Task: estimate the r2SCAN meta-GGA result for BaIr2O6 (P-31m).
Answer: maximum local moment m_max 0.40 μB, saturation magnetization 0.00 T, unsigned degree of spin polarisation at E_F 0.00 % and magnetic energy difference ΔE = E_other − E_FM (lowest-energy other order) -13 meV per magnetic atom

Q: What does r2SCAN+rVV10 give for the strontium lanthanum antimonide SrLa₃Sb₄ (Cmmm)?
A: The bulk modulus B is 50 GPa.

Q: What does DFT (PBEsol) give for Ti2ReNi2Ga (P-3m1)?
A: The elastic shear modulus is 72 GPa and the tensile modulus is 193 GPa.

Q: What does r2SCAN meta-GGA give for Zn2Be3Si5N10 (Pc)?
A: The formation energy from the elements is -1.19 eV/atom.

Q: What does r2SCAN meta-GGA give for Ti₃VReCoO (I4₁md)?
A: The mass per unit volume is 8.29 g/cm³, the cohesive energy of the solid is 5.86 eV/atom and the density of states at the Fermi level is 0.683 per eV per atom.

Task: estimate the r2SCAN meta-GGA result for the barium strontium titanium oxide Ba₂SrTi₂O₇ (I4/mmm).
Answer: formation energy from the elements -3.35 eV/atom

In the lab, Ca2VO4Cl (Pbcm) shows a density of 3.06 g/cm³ (spodiosite type, orthorhombic, directly measured density).
Task: estimate the r2SCAN meta-GGA result for Ca₂VO₄Cl (Pbcm).
Answer: mass per unit volume 3.09 g/cm³, E_hull (compound itself excluded from the hull) -15 meV per atom and cohesive energy of the solid 5.77 eV/atom

Task: estimate the r2SCANh result for Fe₂VAl intermetallic (P4/mmm).
Answer: maximum local moment m_max 2.85 μB and saturation magnetization 0.25 T

Q: What does DFT (PBEsol) give for WRu2Zn (Fm-3m)?
A: The formation energy from the elements is -0.11 eV/atom.

Q: What does r2SCAN+rVV10 give for a (103) slab of Pd₂CuAg intermetallic (P4/mmm)?
A: The surface energy is 1.77 J/m^2.

In experiments on TiSi2 (Fddd), the volume is 14.14 Å³/atom (diffraction).
Q: What does r2SCAN meta-GGA give for C49 titanium disilicide?
A: The mean atomic volume is 14.2 Å3/atom.

Task: estimate the r2SCAN meta-GGA result for the (010) surface of Hf2ZrAlN (Cmcm).
Answer: work function 4.73 eV